First-principles data

Crystal  Space group  Case  Method  Remark  Result  experiment
alpha-SnO  P4/nmm, tetragonal  2D slab, 3-layer stack  rev-vdW-DF2  -  ionization potential 4.54 eV  SnO (P4/nmm): ionisation energy = 4.65 eV (film, p-type, measured in air, photoelectron spectroscopy in air)
TiSiC2  P3m1, trigonal  arsenic incorporated on the carbon sublattice (site 6 of 6), substituted fraction x = 1/18  GGA-PBEsol  -  largest spin moment on one atom 0.101 μB  -
SiH  P-3m1, trigonal  -  DFT-LDA  -  volume 15.0 Å³ per atom  volume = 17.15 Å³/atom (diffraction)
tetragonal PtS  -  (101) surface plane, thickness t = 18.3 Å  GGA-PBE  -  surface energy 0.75 J/m²  -
LaPdCu4  R3m, rhombohedral  gold incorporated on the palladium sublattice, substituted fraction x = 1/4  GGA-PBEsol  -  density of states within about 0.4 eV of the Fermi level 0.456 states/eV per atom  -
Hf2Si  I4/mcm  -  GGA-PBEsol  doubtful: it includes the strain energy of another functional's geometry  formation energy -0.79 eV per atom  formation enthalpy = -190 kJ/mol (298 K)
TiVGe4  F222, orthorhombic  neutral titanium-on-vanadium antisite, 36-atom simulation cell, with respect to the elemental phases  AM05  doubtful: it includes the strain energy of another functional's geometry  formation energy -0.95 eV  -
Mn3Fe4  R-3m  (0001) surface, 5.6 Å film  r2SCAN meta-GGA  -  calculated band gap 0.00 eV  -
simple cubic Ge  Pm-3m, cubic  -  MACE-MPA-0 (machine-learned potential)  -  bulk modulus 63 GPa  Ge (phase not stated): bulk modulus = 77 GPa (powder, from equation-of-state fit, energy-dispersive X-ray diffraction)
α-quartz GeO2  -  neutral interstitial hydrogen, supercell of 27 atoms  GGA-PBEsol  -  calculated widest gap near the Fermi level 2.971 eV; calculated gap between filled and empty levels 0.000 eV  undoped GeO2 (hexagonal, quartz type, P3121): band gap = 6.6 eV
Ti2GaSi  Pmc21, orthorhombic  (010) surface plane, thickness t = 10.2 Å  GGA-PBE  -  surface energy 2.09 J/m²  -
ordered Sn0.5Ge0.5O2  Cmmm, orthorhombic  neutral interstitial fluorine, 24-atom simulation cell, with respect to the elemental phases  AM05  doubtful: it includes the strain energy of another functional's geometry  formation energy 1.42 eV  -
Cu2Sb  P4/nmm  Mg substituting for Cu (12-fold site), 1 in 16  GGA-PBEsol  -  substitution energy 0.14 eV  -
hexagonal CdSe  -  (11-20) surface plane, thickness t = 8.6 Å  HSE06@PBE  -  calculated band gap 2.30 eV  bulk CdSe (hexagonal, P63mc): band gap = 1.74 eV
HfMoFe2Sb2  R3m, rhombohedral  zirconium incorporated on the hafnium sublattice, substituted fraction x = 1/4  GGA-PBEsol  -  lattice constant a 4.189 Å; lattice constant c 20.37 Å; mean distance from the doped site to its 10 nearest neighbours 2.828 Å; change in volume per atom 0.239 %  -
MoP  P3m1, trigonal  +2.4% biaxial strain in the (0001) plane  GGA-PBEsol  -  density of states within about 0.4 eV of the Fermi level 0.434 states/eV per atom  -
AlInPO5  P1, triclinic  -  revPBE+D3(BJ)  doubtful: it includes the strain energy of another functional's geometry  energy of mixing from In2PO5 and Al2PO5 in the P-1 structure -22.67 meV/atom  -
ordered BiSbS1.5Te1.5  Cm, monoclinic  2D slab, 2-layer stack  PBE+D3(BJ)  -  cleavage energy 0.39 J/m²  -
MoRu3  P63/mmc, hexagonal  (0001) surface plane, thickness t = 12.9 Å  GGA-PBE  -  work function 4.64 eV  -
ordered Sn0.25Si0.25Ge0.5  P63mc, hexagonal  (10-10) surface plane, H-terminated 10.7 Å slab  BLYP  -  calculated smallest direct gap 0.503 eV  -
chalcopyrite CuInSe2  I-42d  (110) surface, 6.2 Å film  PBE+D3(BJ)  doubtful: it includes the strain energy of another functional's geometry  surface energy 0.58 J/m²  -
RhRu2  P-3m1  (10-11) surface, 11.0 Å film  GGA-PBEsol  -  density of states within about 0.2 eV of the Fermi level 1.321 states/eV per atom  -
ordered Mg0.2Cd0.8S0.2Se0.8  Imm2, orthorhombic  (100) surface plane, thickness t = 4.3 Å  PET-OMAD-S (machine-learned potential)  -  surface energy 0.33 J/m²  -
Nb2N3  P-3m1, trigonal  -  DFT-LDA  doubtful: it includes the strain energy of another functional's geometry  formation energy -1.46 eV per atom  -